Within LDA, Zr₄HfC₄O (space group I4/mmm) is found to have a calculated energy band gap of 0.00 eV.

Within HSE, Mg2Ge (space group P4/nmm) is found to have a calculated energy band gap of 0.00 eV. In the lab, Mg2Ge (Fm-3m) shows a band gap of 0.54 eV (polycrystal).

ordered Mg₀.₂Cd₀.₄Hg₀.₄S (space group R3m) (at 2 GPa) was studied in HSE, where its calculated energy band gap equals 1.49 eV.

Within GGA-PBEsol, CrRh2S4 (space group Fd-3m) is found to have a calculated energy band gap of 0.00 eV.

Within HSE06+D3, C14H24Ge2 (space group C2/m) is found to have a calculated energy band gap of 5.73 eV.

Within HSE12s, HgAg₂SiSe₃Te (space group Cm) ((010) biaxial strain, ε = +1.5%) is found to have a calculated energy band gap of 0.77 eV.

NiPt₂Co₂Fe₅ (space group P4mm) was studied in PBEsol+DMFT, where its calculated energy band gap equals 0.00 eV.

Within LDA, scandium phosphate (ScPO₄) (space group Cmcm) is found to have a calculated energy band gap of 3.28 eV. As measured, ScPO4 (I41/amd) has an optical gap of 7.0 eV (single crystal, excitonic).

Within r²SCAN, USb2 (space group P4/nmm) (+0.5% uniaxial strain along [110]) is found to have a calculated energy band gap of 0.00 eV. Experiment gives unstrained USb2 (P4/nmm) a band gap of 0 eV (a metal, no gap).

Within PBE0, SnZrS₂Se₂ (space group P-3m1) is found to have a calculated energy band gap of 2.08 eV.

Al₂InAs₂Sb (space group Cm) was studied in vdW-DF-cx, where its calculated energy band gap equals 0.74 eV.

Cu₇V (space group Fm-3m) was studied in optB86b-vdW, where its calculated energy band gap equals 0.00 eV.

Within HSE06+D3, δ-gallium selenide (space group P6₃mc) (uniaxial ε_[1-100] = +2.4%, ε⊥ = 0) is found to have a calculated energy band gap of 1.66 eV. In experiments on GaSe (P63mc), the band gap is 3.5 eV (film, 1 layer, 77 K, scanning tunnelling spectroscopy).

ordered Mg₀.₅Zn₁.₅PbTe₃ (space group P3m1) was studied in GW (G₀W₀@r2SCAN), where its calculated energy band gap equals 1.37 eV.

Within GGA-PBEsol, Sr4Ca2SnGeTe8 (space group C2/m) is found to have a calculated energy band gap of 1.59 eV.

Nb₆HfC₂N₅ (space group Imm2) was studied in HISS, where its calculated energy band gap equals 0.00 eV.